Computed values

Q: What does TPSS give for CdCl2 (space group P-4m2, tetragonal)?
A: The theoretical band gap is 3.25 eV.
Experiment gives CdCl2 (R-3m) a band gap of 6.4 eV (single crystal, near-normal-incidence reflectance).

Task: estimate the RPBE result for WNb2 (space group P-3m1, trigonal).
Answer: theoretical band gap 0.00 eV

Q: What does DFT-PBE give for zinc-blende GaN (space group F-43m)?
A: The theoretical band gap is 1.58 eV.
When it is measured, the band gap is 3.3 eV (zincblende, extrapolated to 0 K).

Task: estimate the DFT-PBE result for orthorhombic ZnGeN2 (space group Pna21) (-1.5% uniaxial strain along [010]).
Answer: theoretical band gap 1.71 eV
As measured, unstrained ZnGeN2 (Pna21) has a band gap of 3.3 eV (approximate value).

Task: estimate the GW (G0W0@PBE) result for C (space group Fd-3m).
Answer: theoretical band gap 5.50 eV
In experiments on it, the band gap is 5.4 eV (diamond, 298 K).

Task: estimate the DFT (LDA) result for Sr3Sn2O7 (space group Cmcm, orthorhombic).
Answer: theoretical band gap 2.33 eV

Task: estimate the vdW-DF-C09 result for Fe7CoPdNi5 (space group P4mm, tetragonal) ((001)-plane biaxial strain: -1%).
Answer: theoretical band gap 0.00 eV

Q: What does rSCAN give for BaPbH6 (space group R-3m) (at 4 GPa)?
A: The theoretical band gap is 0.28 eV.